With hybrid DFT (HSE06), we obtain for COY (C2/m) a cell volume per atom of 14.1 Å3/atom.
With PET-OMat-S+D3(BJ) (machine-learned potential), we obtain for Mg2Sc2S2Se3 (P-3m1) a cell volume per atom of 23.8 Å3/atom.
Calculations on GaMoTa (I4mm) with PET-OMat-S (machine-learned potential) yield a cell volume per atom of 16.5 Å3/atom.
Calculations on AgCaPSr (F-43m) with DFT (r2SCAN) yield a cell volume per atom of 25.0 Å3/atom.
With r2SCAN+SOC, we obtain for Ge4Hf3Sb4Zr (I4mm) (P = 1 GPa) a cell volume per atom of 20.6 Å3/atom.
With DFT (r2SCAN), we obtain for As2C2MoTi3 (P3m1) a cell volume per atom of 13.2 Å3/atom.
Calculations on Mo2Ni6Ru3W (C2/m) (ε_biax = -3.6% in the (001) plane) with DFT (PBEsol) yield a cell volume per atom of 11.7 Å3/atom.
With HSE12, we obtain for Ti3N4 (Pnma) a cell volume per atom of 9.8 Å3/atom.
Calculations on CaB2GeO6 (R-3) with hybrid DFT (HSE06) yield a cell volume per atom of 10.0 Å3/atom.
With hybrid DFT (HSE06), we obtain for CuSiZn4 (P4/mmm) a cell volume per atom of 16.5 Å3/atom.
Calculations on As3B4N (Pmm2) with DFT (r2SCAN) yield a cell volume per atom of 11.6 Å3/atom.
Calculations on CuTi4Zn (P4/mmm) with PET-OMat-S (machine-learned potential) yield a cell volume per atom of 15.9 Å3/atom.
Calculations on Al2LaPt2Sc (P-3m1) (P = 8 GPa) with DFT (r2SCAN) yield a cell volume per atom of 18.9 Å3/atom.
With TM, we obtain for B2 CuPd (ε_biax = -1.5% in the (111) plane) a cell volume per atom of 12.8 Å3/atom. Measurements on unstrained CuPd (Pm-3m) find a volume of 13.34 Å³/atom (diffraction).
Calculations on Hf3O8Pb (Immm) (ε_biax = -1% in the (001) plane) with DFT (r2SCAN) yield a cell volume per atom of 12.7 Å3/atom.
Calculations on Ge3S5Se (Cm) (ε_biax = +3% in the (001) plane) with optB88-vdW yield a cell volume per atom of 21.7 Å3/atom.
Calculations on Bi2S3Sb2 (R-3m) with DFT (LDA) yield a cell volume per atom of 25.8 Å3/atom.
Calculations on Ag2GaInSeTe3 (P1) (P = 4 GPa) with DFT (PBEsol) yield a cell volume per atom of 27.9 Å3/atom.
Calculations on InAlP2 (R3m) with DFT (LDA) yield a cell volume per atom of 22.4 Å3/atom.
With DFT (PBEsol), we obtain for CoNi2Ru2 (Immm) a cell volume per atom of 11.6 Å3/atom.
Calculations on S4Se2Sn2Zr (Cm) (ε_biax = +0.75% in the (010) plane) with HSE06+D3(BJ) yield a cell volume per atom of 23.2 Å3/atom.
Calculations on CdGa2S3Se (P1) with SevenNet-l3i5 (machine-learned potential) yield a cell volume per atom of 24.5 Å3/atom.
With MS1, we obtain for A15 SnV3 a cell volume per atom of 15.1 Å3/atom. In experiments on SnV3 (Pm-3n), the volume is 15.44 Å³/atom (diffraction).
With SCAN+rVV10, we obtain for BaCsP (P4/nmm) a cell volume per atom of 42.0 Å3/atom.
With HISS, we obtain for PdTi8 (I4/mmm) a cell volume per atom of 16.6 Å3/atom.
With DFT (LDA), we obtain for B2 RhTi (Pm-3m) a cell volume per atom of 14.2 Å3/atom. In the lab, RhTi (P4/mmm) shows a volume of 14.60 Å³/atom (diffraction).
With PET-OMAD-S (machine-learned potential), we obtain for C2PtRb2 (P-3m1) a cell volume per atom of 25.6 Å3/atom. When it is measured, the volume is 26.08 Å³/atom (diffraction).
With DFT (r2SCAN), we obtain for KNaTe (P-62m) a cell volume per atom of 34.0 Å3/atom. Measurements on KNaTe (Pnma) find a volume of 33.78 Å³/atom (diffraction).
With PET-MAD-S 1.6 (machine-learned potential), we obtain for Hg3MgSeTe3 (R3m) a cell volume per atom of 33.5 Å3/atom.
With rigid-ion Morse (force field), we obtain for BaO6SrZr2 (I-42m) a cell volume per atom of 14.5 Å3/atom.
Calculations on Al5As2P3 (Imm2) with DFT (PBEsol) yield a cell volume per atom of 21.4 Å3/atom.
With DFT (r2SCAN), we obtain for NPS (I212121) a cell volume per atom of 17.3 Å3/atom.